Calculations on brannerite-type MgV2O6 [C2/m] (temperature: 300) with hybrid DFT (HSE06) yield a lattice thermal conductivity in its best direction at 300 K by the Boltzmann equation in HSE06 of 3.72 W/(m K), a mean lattice thermal conductivity with one isotope of each element at 300 K by the Boltzmann equation in HSE06 of 2.63 W/(m K), a share of the heat-carrying phonons' scattering that is by four-phonon collisions at 300 K by the Boltzmann equation in HSE06 of 22.2 %, a free path beyond which half of the heat is carried at 300 K by the Boltzmann equation in HSE06 of 2.5 nm, a lattice thermal conductivity along a at 300 K by the Boltzmann equation in HSE06 of 1.98 W/(m K) and a lattice thermal conductivity along b at 300 K by the Boltzmann equation in HSE06 of 3.72 W/(m K).
Calculations on Cs3AsTe3 [R3m] (temperature: 300) with hybrid DFT (HSE06) yield a lattice thermal conductivity in its best direction at 300 K by the Boltzmann equation in HSE06 of 0.43 W/(m K), a mean lattice thermal conductivity with one isotope of each element at 300 K by the Boltzmann equation in HSE06 of 0.25 W/(m K), a share of the heat-carrying phonons' scattering that is by four-phonon collisions at 300 K by the Boltzmann equation in HSE06 of 21.2 %, a free path beyond which half of the heat is carried at 300 K by the Boltzmann equation in HSE06 of 3.4 nm, a lattice thermal conductivity along a at 300 K by the Boltzmann equation in HSE06 of 0.16 W/(m K) and a lattice thermal conductivity along b at 300 K by the Boltzmann equation in HSE06 of 0.16 W/(m K).
With hybrid DFT (HSE06), we obtain for Al2SiSe [I-42d] (temperature: 300) a lattice thermal conductivity in its best direction at 300 K by the Boltzmann equation in HSE06 of 18.05 W/(m K), a mean lattice thermal conductivity with one isotope of each element at 300 K by the Boltzmann equation in HSE06 of 18.54 W/(m K), a share of the heat-carrying phonons' scattering that is by four-phonon collisions at 300 K by the Boltzmann equation in HSE06 of 7.6 %, a free path beyond which half of the heat is carried at 300 K by the Boltzmann equation in HSE06 of 120.3 nm, a lattice thermal conductivity along a at 300 K by the Boltzmann equation in HSE06 of 18.05 W/(m K) and a lattice thermal conductivity along b at 300 K by the Boltzmann equation in HSE06 of 18.05 W/(m K).
Calculations on Zn3HfTaN5 [P2_1] (temperature: 300) with hybrid DFT (HSE06) yield a lattice thermal conductivity in its best direction at 300 K by the Boltzmann equation in HSE06 of 17.51 W/(m K), a mean lattice thermal conductivity with one isotope of each element at 300 K by the Boltzmann equation in HSE06 of 17.11 W/(m K), a share of the heat-carrying phonons' scattering that is by four-phonon collisions at 300 K by the Boltzmann equation in HSE06 of 4.9 %, a free path beyond which half of the heat is carried at 300 K by the Boltzmann equation in HSE06 of 124.4 nm, a lattice thermal conductivity along a at 300 K by the Boltzmann equation in HSE06 of 17.49 W/(m K) and a lattice thermal conductivity along b at 300 K by the Boltzmann equation in HSE06 of 17.21 W/(m K).
With hybrid DFT (HSE06), we obtain for Ni5Al6O14 [C2/m] (temperature: 300) (remark: without scattering by spins) a lattice thermal conductivity in its best direction at 300 K by the Boltzmann equation in HSE06 of 19.51 W/(m K), a mean lattice thermal conductivity with one isotope of each element at 300 K by the Boltzmann equation in HSE06 of 13.96 W/(m K), a lattice thermal conductivity along a at 300 K by the Boltzmann equation in HSE06 of 12.47 W/(m K), a lattice thermal conductivity along b at 300 K by the Boltzmann equation in HSE06 of 19.51 W/(m K) and a lattice thermal conductivity along c at 300 K by the Boltzmann equation in HSE06 of 8.98 W/(m K).
Calculations on MgMnS2 [P-4m2] (temperature: 300) with hybrid DFT (HSE06) (remark: without scattering by spins) yield a lattice thermal conductivity in its best direction at 300 K by the Boltzmann equation in HSE06 of 19.05 W/(m K), a mean lattice thermal conductivity with one isotope of each element at 300 K by the Boltzmann equation in HSE06 of 18.62 W/(m K), a lattice thermal conductivity along a at 300 K by the Boltzmann equation in HSE06 of 19.05 W/(m K), a lattice thermal conductivity along b at 300 K by the Boltzmann equation in HSE06 of 19.05 W/(m K) and a lattice thermal conductivity along c at 300 K by the Boltzmann equation in HSE06 of 17.08 W/(m K).
With hybrid DFT (HSE06), we obtain for delafossite LaCuO2 (temperature: 300) a lattice thermal conductivity in its best direction at 300 K by the Boltzmann equation in HSE06 of 25.46 W/(m K), a mean lattice thermal conductivity with one isotope of each element at 300 K by the Boltzmann equation in HSE06 of 18.26 W/(m K), a share of the heat-carrying phonons' scattering that is by four-phonon collisions at 300 K by the Boltzmann equation in HSE06 of 11.3 %, a free path beyond which half of the heat is carried at 300 K by the Boltzmann equation in HSE06 of 184.6 nm, a lattice thermal conductivity along a at 300 K by the Boltzmann equation in HSE06 of 14.56 W/(m K) and a lattice thermal conductivity along b at 300 K by the Boltzmann equation in HSE06 of 14.56 W/(m K).
Calculations on Li2AgTaTe4 [P-42m] (temperature: 300) with hybrid DFT (HSE06) yield a lattice thermal conductivity in its best direction at 300 K by the Boltzmann equation in HSE06 of 2.69 W/(m K), a mean lattice thermal conductivity with one isotope of each element at 300 K by the Boltzmann equation in HSE06 of 1.74 W/(m K), a share of the heat-carrying phonons' scattering that is by four-phonon collisions in HSE06 at 300 K of 36 %, a free path beyond which half of the heat is carried at 300 K by the Boltzmann equation in HSE06 of 59.7 nm, a lattice thermal conductivity along a at 300 K by the Boltzmann equation in HSE06 of 1.25 W/(m K) and a lattice thermal conductivity along b at 300 K by the Boltzmann equation in HSE06 of 1.25 W/(m K).
Calculations on Si5C2N4 [P63cm] (temperature: 300, grain: 20) with hybrid DFT (HSE06) yield a lattice thermal conductivity in its best direction at 300 K by the Boltzmann equation in HSE06 of 202.14 W/(m K), a mean lattice thermal conductivity with one isotope of each element at 300 K by the Boltzmann equation in HSE06 of 191.10 W/(m K), a share of the heat-carrying phonons' scattering that is by four-phonon collisions at 300 K by the Boltzmann equation in HSE06 of 1.4 %, a free path beyond which half of the heat is carried at 300 K by the Boltzmann equation in HSE06 of 662.2 nm, a lattice thermal conductivity along a at 300 K by the Boltzmann equation in HSE06 of 174.00 W/(m K) and a lattice thermal conductivity along b at 300 K by the Boltzmann equation in HSE06 of 174.00 W/(m K).
With hybrid DFT (HSE06), we obtain for ZnGa2SnN4 [I-42m] (temperature: 300) a lattice thermal conductivity in its best direction at 300 K by the Boltzmann equation in HSE06 of 76.35 W/(m K), a mean lattice thermal conductivity with one isotope of each element at 300 K by the Boltzmann equation in HSE06 of 88.81 W/(m K), a share of the heat-carrying phonons' scattering that is by four-phonon collisions at 300 K by the Boltzmann equation in HSE06 of 3.9 %, a free path beyond which half of the heat is carried at 300 K by the Boltzmann equation in HSE06 of 266.6 nm, a lattice thermal conductivity along a at 300 K by the Boltzmann equation in HSE06 of 76.35 W/(m K) and a lattice thermal conductivity along b at 300 K by the Boltzmann equation in HSE06 of 76.35 W/(m K).
With hybrid DFT (HSE06), we obtain for ZnGeN2 [Pmc21] (temperature: 300) a lattice thermal conductivity in its best direction at 300 K by the Boltzmann equation in HSE06 of 87.99 W/(m K), a mean lattice thermal conductivity with one isotope of each element at 300 K by the Boltzmann equation in HSE06 of 83.96 W/(m K), a share of the heat-carrying phonons' scattering that is by four-phonon collisions at 300 K by the Boltzmann equation in HSE06 of 3.8 %, a free path beyond which half of the heat is carried at 300 K by the Boltzmann equation in HSE06 of 418.3 nm, a lattice thermal conductivity along a at 300 K by the Boltzmann equation in HSE06 of 87.99 W/(m K) and a lattice thermal conductivity along b at 300 K by the Boltzmann equation in HSE06 of 62.08 W/(m K).
With hybrid DFT (HSE06), we obtain for V2O3F [Pmma] (temperature: 300) (remark: without scattering by spins) a lattice thermal conductivity in its best direction at 300 K by the Boltzmann equation in HSE06 of 31.46 W/(m K), a mean lattice thermal conductivity with one isotope of each element at 300 K by the Boltzmann equation in HSE06 of 20.45 W/(m K), a lattice thermal conductivity along a at 300 K by the Boltzmann equation in HSE06 of 21.27 W/(m K), a lattice thermal conductivity along b at 300 K by the Boltzmann equation in HSE06 of 31.46 W/(m K) and a lattice thermal conductivity along c at 300 K by the Boltzmann equation in HSE06 of 8.55 W/(m K).
Experimentally, CuAlO2 (delafossite, R-3m) has a thermal conductivity of 3.5 W/(m K) (298 K). With hybrid DFT (HSE06), we obtain for 2H-cuprous aluminate [P6_3/mmc] (temperature: 300) a lattice thermal conductivity in its best direction at 300 K by the Boltzmann equation in HSE06 of 81.03 W/(m K), a mean lattice thermal conductivity with one isotope of each element at 300 K by the Boltzmann equation in HSE06 of 62.78 W/(m K), a share of the heat-carrying phonons' scattering that is by four-phonon collisions at 300 K by the Boltzmann equation in HSE06 of 6.1 %, a free path beyond which half of the heat is carried at 300 K by the Boltzmann equation in HSE06 of 77.5 nm, a lattice thermal conductivity along a at 300 K by the Boltzmann equation in HSE06 of 51.57 W/(m K) and a lattice thermal conductivity along b at 300 K by the Boltzmann equation in HSE06 of 51.57 W/(m K).
Calculations on 2H-LiTaSe2 (temperature: 300) with hybrid DFT (HSE06) yield a lattice thermal conductivity in its best direction at 300 K by the Boltzmann equation in HSE06 of 11.57 W/(m K), a mean lattice thermal conductivity with one isotope of each element at 300 K by the Boltzmann equation in HSE06 of 8.87 W/(m K), a share of the heat-carrying phonons' scattering that is by four-phonon collisions at 300 K by the Boltzmann equation in HSE06 of 7.9 %, a free path beyond which half of the heat is carried at 300 K by the Boltzmann equation in HSE06 of 32.4 nm, a lattice thermal conductivity along a at 300 K by the Boltzmann equation in HSE06 of 11.57 W/(m K) and a lattice thermal conductivity along b at 300 K by the Boltzmann equation in HSE06 of 11.57 W/(m K).
Calculations on ZnBeTe2 [I-42d] (temperature: 300) with hybrid DFT (HSE06) yield a lattice thermal conductivity in its best direction at 300 K by the Boltzmann equation in HSE06 of 16.49 W/(m K), a mean lattice thermal conductivity with one isotope of each element at 300 K by the Boltzmann equation in HSE06 of 17.13 W/(m K), a share of the heat-carrying phonons' scattering that is by four-phonon collisions at 300 K by the Boltzmann equation in HSE06 of 9.2 %, a free path beyond which half of the heat is carried at 300 K by the Boltzmann equation in HSE06 of 185.1 nm, a lattice thermal conductivity along a at 300 K by the Boltzmann equation in HSE06 of 16.49 W/(m K) and a lattice thermal conductivity along b at 300 K by the Boltzmann equation in HSE06 of 16.49 W/(m K).
Calculations on NbSbO5 [C2] (temperature: 300) with hybrid DFT (HSE06) yield a lattice thermal conductivity in its best direction at 300 K by the Boltzmann equation in HSE06 of 14.51 W/(m K), a mean lattice thermal conductivity with one isotope of each element at 300 K by the Boltzmann equation in HSE06 of 11.60 W/(m K), a share of the heat-carrying phonons' scattering that is by four-phonon collisions at 300 K by the Boltzmann equation in HSE06 of 3.0 %, a free path beyond which half of the heat is carried at 300 K by the Boltzmann equation in HSE06 of 69.1 nm, a lattice thermal conductivity along a at 300 K by the Boltzmann equation in HSE06 of 9.02 W/(m K) and a lattice thermal conductivity along b at 300 K by the Boltzmann equation in HSE06 of 11.68 W/(m K).
Experiment gives Al2O3 (R-3c) a thermal conductivity of 37.7 W/(m K) (in the basal plane, 295 K, lock-in micro-thermography). Calculations on Al2O3 [Pnma] (temperature: 300, grain: 20) with hybrid DFT (HSE06) yield a lattice thermal conductivity in its best direction at 300 K by the Boltzmann equation in HSE06 of 44.16 W/(m K), a mean lattice thermal conductivity with one isotope of each element at 300 K by the Boltzmann equation in HSE06 of 31.64 W/(m K), a share of the heat-carrying phonons' scattering that is by four-phonon collisions at 300 K by the Boltzmann equation in HSE06 of 3.0 %, a free path beyond which half of the heat is carried at 300 K by the Boltzmann equation in HSE06 of 52.6 nm, a lattice thermal conductivity along a at 300 K by the Boltzmann equation in HSE06 of 28.66 W/(m K) and a lattice thermal conductivity along b at 300 K by the Boltzmann equation in HSE06 of 44.16 W/(m K).
With hybrid DFT (HSE06), we obtain for Co2FeAu3O6 [C2/m] (temperature: 300) (remark: without scattering by spins, k-mesh untested) a lattice thermal conductivity in its best direction at 300 K by the Boltzmann equation in HSE06 of 34.55 W/(m K), a mean lattice thermal conductivity with one isotope of each element at 300 K by the Boltzmann equation in HSE06 of 27.97 W/(m K), a lattice thermal conductivity along a at 300 K by the Boltzmann equation in HSE06 of 24.81 W/(m K), a lattice thermal conductivity along b at 300 K by the Boltzmann equation in HSE06 of 24.41 W/(m K) and a lattice thermal conductivity along c at 300 K by the Boltzmann equation in HSE06 of 33.87 W/(m K).
With hybrid DFT (HSE06), we obtain for ThZnSbN [P4/nmm] (temperature: 300) (remark: k-mesh untested) a lattice thermal conductivity in its best direction at 300 K by the Boltzmann equation in HSE06 of 6.14 W/(m K), a mean lattice thermal conductivity with one isotope of each element at 300 K by the Boltzmann equation in HSE06 of 4.63 W/(m K), a lattice thermal conductivity along a at 300 K by the Boltzmann equation in HSE06 of 6.14 W/(m K), a lattice thermal conductivity along b at 300 K by the Boltzmann equation in HSE06 of 6.14 W/(m K) and a lattice thermal conductivity along c at 300 K by the Boltzmann equation in HSE06 of 1.56 W/(m K).
With hybrid DFT (HSE06), we obtain for Ba3SiTe4Br2 [Cmc2_1] (temperature: 300) a lattice thermal conductivity in its best direction at 300 K by the Boltzmann equation in HSE06 of 0.87 W/(m K), a mean lattice thermal conductivity with one isotope of each element at 300 K by the Boltzmann equation in HSE06 of 0.66 W/(m K), a share of the heat-carrying phonons' scattering that is by four-phonon collisions at 300 K by the Boltzmann equation in HSE06 of 8.5 %, a free path beyond which half of the heat is carried at 300 K by the Boltzmann equation in HSE06 of 24.9 nm, a lattice thermal conductivity along a at 300 K by the Boltzmann equation in HSE06 of 0.53 W/(m K) and a lattice thermal conductivity along b at 300 K by the Boltzmann equation in HSE06 of 0.56 W/(m K).
In the lab, Al2SiO5 (sillimanite, Pnma) shows a thermal conductivity of 9.1 W/(m K) (dense, approximate). With hybrid DFT (HSE06), we obtain for Al2SiO5 [I4_1/amd] (temperature: 300) a lattice thermal conductivity in its best direction at 300 K by the Boltzmann equation in HSE06 of 22.62 W/(m K), a mean lattice thermal conductivity with one isotope of each element at 300 K by the Boltzmann equation in HSE06 of 18.15 W/(m K), a share of the heat-carrying phonons' scattering that is by four-phonon collisions at 300 K by the Boltzmann equation in HSE06 of 7.0 %, a free path beyond which half of the heat is carried at 300 K by the Boltzmann equation in HSE06 of 28.0 nm, a lattice thermal conductivity along a at 300 K by the Boltzmann equation in HSE06 of 22.62 W/(m K) and a lattice thermal conductivity along b at 300 K by the Boltzmann equation in HSE06 of 22.62 W/(m K).
With hybrid DFT (HSE06), we obtain for Cs3KHf2O6 [Pmc21] a lattice thermal conductivity in its best direction at 300 K by the Boltzmann equation in HSE06 of 1.47 W/(m K).
Calculations on CaAs2O6 [P-31m] (temperature: 300) with hybrid DFT (HSE06) yield a lattice thermal conductivity in its best direction at 300 K by the Boltzmann equation in HSE06 of 23.21 W/(m K), a mean lattice thermal conductivity with one isotope of each element at 300 K by the Boltzmann equation in HSE06 of 18.16 W/(m K), a share of the heat-carrying phonons' scattering that is by four-phonon collisions at 300 K by the Boltzmann equation in HSE06 of 3.7 %, a free path beyond which half of the heat is carried at 300 K by the Boltzmann equation in HSE06 of 39.2 nm, a lattice thermal conductivity along a at 300 K by the Boltzmann equation in HSE06 of 23.21 W/(m K) and a lattice thermal conductivity along b at 300 K by the Boltzmann equation in HSE06 of 23.21 W/(m K).
Calculations on GaAlO3 [R3c] (temperature: 300, grain: 20) with hybrid DFT (HSE06) yield a lattice thermal conductivity in its best direction at 300 K by the Boltzmann equation in HSE06 of 18.72 W/(m K), a mean lattice thermal conductivity with one isotope of each element at 300 K by the Boltzmann equation in HSE06 of 16.87 W/(m K), a share of the heat-carrying phonons' scattering that is by four-phonon collisions at 300 K by the Boltzmann equation in HSE06 of 3.6 %, a free path beyond which half of the heat is carried at 300 K by the Boltzmann equation in HSE06 of 80.9 nm, a lattice thermal conductivity along a at 300 K by the Boltzmann equation in HSE06 of 15.76 W/(m K) and a lattice thermal conductivity along b at 300 K by the Boltzmann equation in HSE06 of 15.76 W/(m K).
With hybrid DFT (HSE06), we obtain for Sb2TeO8 [P2_1/c] (temperature: 300) a lattice thermal conductivity in its best direction at 300 K by the Boltzmann equation in HSE06 of 24.59 W/(m K), a mean lattice thermal conductivity with one isotope of each element at 300 K by the Boltzmann equation in HSE06 of 19.00 W/(m K), a share of the heat-carrying phonons' scattering that is by four-phonon collisions at 300 K by the Boltzmann equation in HSE06 of 2.6 %, a free path beyond which half of the heat is carried at 300 K by the Boltzmann equation in HSE06 of 64.7 nm, a lattice thermal conductivity along a at 300 K by the Boltzmann equation in HSE06 of 13.62 W/(m K) and a lattice thermal conductivity along b at 300 K by the Boltzmann equation in HSE06 of 18.33 W/(m K).
With hybrid DFT (HSE06), we obtain for Zn4SeS3 [P-43m] (temperature: 300) a lattice thermal conductivity in its best direction at 300 K by the Boltzmann equation in HSE06 of 20.14 W/(m K), a mean lattice thermal conductivity with one isotope of each element at 300 K by the Boltzmann equation in HSE06 of 21.31 W/(m K), a share of the heat-carrying phonons' scattering that is by four-phonon collisions at 300 K by the Boltzmann equation in HSE06 of 13.3 %, a free path beyond which half of the heat is carried at 300 K by the Boltzmann equation in HSE06 of 245.5 nm, a lattice thermal conductivity along a at 300 K by the Boltzmann equation in HSE06 of 20.14 W/(m K) and a lattice thermal conductivity along b at 300 K by the Boltzmann equation in HSE06 of 20.14 W/(m K).
Calculations on LiAlW2Si3N8 [Pm] (temperature: 300) with hybrid DFT (HSE06) yield a lattice thermal conductivity in its best direction at 300 K by the Boltzmann equation in HSE06 of 169.73 W/(m K), a mean lattice thermal conductivity with one isotope of each element at 300 K by the Boltzmann equation in HSE06 of 114.02 W/(m K), a share of the heat-carrying phonons' scattering that is by four-phonon collisions at 300 K by the Boltzmann equation in HSE06 of 2.6 %, a free path beyond which half of the heat is carried at 300 K by the Boltzmann equation in HSE06 of 226.3 nm, a lattice thermal conductivity along a at 300 K by the Boltzmann equation in HSE06 of 148.91 W/(m K) and a lattice thermal conductivity along b at 300 K by the Boltzmann equation in HSE06 of 169.73 W/(m K).
With hybrid DFT (HSE06), we obtain for Mg2AlTaO6 [R3] (temperature: 300) a lattice thermal conductivity in its best direction at 300 K by the Boltzmann equation in HSE06 of 8.70 W/(m K), a mean lattice thermal conductivity with one isotope of each element at 300 K by the Boltzmann equation in HSE06 of 8.63 W/(m K), a share of the heat-carrying phonons' scattering that is by four-phonon collisions at 300 K by the Boltzmann equation in HSE06 of 3.1 %, a free path beyond which half of the heat is carried at 300 K by the Boltzmann equation in HSE06 of 70.8 nm, a lattice thermal conductivity along a at 300 K by the Boltzmann equation in HSE06 of 8.53 W/(m K) and a lattice thermal conductivity along b at 300 K by the Boltzmann equation in HSE06 of 8.53 W/(m K).
With hybrid DFT (HSE06), we obtain for WOF2 [I4/m] (temperature: 300) (remark: without scattering by spins) a lattice thermal conductivity in its best direction at 300 K by the Boltzmann equation in HSE06 of 16.69 W/(m K), a mean lattice thermal conductivity with one isotope of each element at 300 K by the Boltzmann equation in HSE06 of 11.25 W/(m K), a lattice thermal conductivity along a at 300 K by the Boltzmann equation in HSE06 of 8.47 W/(m K), a lattice thermal conductivity along b at 300 K by the Boltzmann equation in HSE06 of 8.47 W/(m K) and a lattice thermal conductivity along c at 300 K by the Boltzmann equation in HSE06 of 16.69 W/(m K).
With hybrid DFT (HSE06), we obtain for CuSiF6 [P-1] (temperature: 300) (remark: without scattering by spins) a lattice thermal conductivity in its best direction at 300 K by the Boltzmann equation in HSE06 of 4.87 W/(m K), a mean lattice thermal conductivity with one isotope of each element at 300 K by the Boltzmann equation in HSE06 of 3.63 W/(m K), a lattice thermal conductivity along a at 300 K by the Boltzmann equation in HSE06 of 3.41 W/(m K), a lattice thermal conductivity along b at 300 K by the Boltzmann equation in HSE06 of 3.47 W/(m K) and a lattice thermal conductivity along c at 300 K by the Boltzmann equation in HSE06 of 4.84 W/(m K).
Calculations on SnGe2O6 [P4_2/mnm] (temperature: 300, grain: 20) with hybrid DFT (HSE06) yield a lattice thermal conductivity in its best direction at 300 K by the Boltzmann equation in HSE06 of 28.46 W/(m K), a mean lattice thermal conductivity with one isotope of each element at 300 K by the Boltzmann equation in HSE06 of 25.71 W/(m K), a share of the heat-carrying phonons' scattering that is by four-phonon collisions at 300 K by the Boltzmann equation in HSE06 of 2.7 %, a free path beyond which half of the heat is carried at 300 K by the Boltzmann equation in HSE06 of 65.6 nm, a lattice thermal conductivity along a at 300 K by the Boltzmann equation in HSE06 of 22.68 W/(m K) and a lattice thermal conductivity along b at 300 K by the Boltzmann equation in HSE06 of 22.68 W/(m K).
Calculations on HfV3O8 [Pc] (temperature: 300) with hybrid DFT (HSE06) (remark: without scattering by spins) yield a lattice thermal conductivity in its best direction at 300 K by the Boltzmann equation in HSE06 of 4.39 W/(m K), a mean lattice thermal conductivity with one isotope of each element at 300 K by the Boltzmann equation in HSE06 of 3.69 W/(m K), a lattice thermal conductivity along a at 300 K by the Boltzmann equation in HSE06 of 3.54 W/(m K), a lattice thermal conductivity along b at 300 K by the Boltzmann equation in HSE06 of 3.15 W/(m K) and a lattice thermal conductivity along c at 300 K by the Boltzmann equation in HSE06 of 4.38 W/(m K).